As3Ga4P [R3m, #160] | PBEsol+D3 | calculated smallest direct gap 0.474 eV [measured: As3Ga4P (alloy, F-43m): band gap 1.72 eV (film, photoluminescence)]
LuO3Sc [P3m1, #156] | SevenNet-l3i5+D3(BJ) (machine-learned potential) (remark: doubtful: the cell is unstable against strain in DFT) | Voigt–Reuss–Hill shear modulus 41.97 GPa | isotropic Young's modulus in the Voigt–Reuss–Hill (VRH) scheme 116.1 GPa | C11 277.9 GPa | C12 169.5 GPa | C13 116.6 GPa | C33 185.9 GPa
C4SiSn3 [P-43m, #215] | LDA | total (electronic + ionic) dielectric constant 13
GeSSeSn [Pm, #6], sheared by +0.75% between the [010] and [100] axes | rev-vdW-DF2 | mean nearest-neighbour distance 2.592 Å | shortest Se–neighbor distance in the first coordination shell 2.613 Å | distance from Se to its farthest first-shell neighbor 2.809 Å
O4PbSn3, isolated sheet, +1.6% in-plane uniaxial strain perpendicular to the shortest lattice vector, other dimensions fixed | HSE06@PBE | calculated smallest direct gap 3.660 eV
HfO2 [P42/nmc], +4.5% biaxial strain in the (001) plane | PBEsol | volume 12 Å³ per atom [measured: unstrained HfO2 (P21/c): volume 11.53 Å³/atom (diffraction)]
BaO9Sn3Sr2 [P4/mmm, #123] | PW91 | calculated smallest direct gap 1.927 eV
Br3ClNa4 [Pm-3m, #221], external pressure of 2 GPa | rev-vdW-DF2 | calculated smallest direct gap 4.560 eV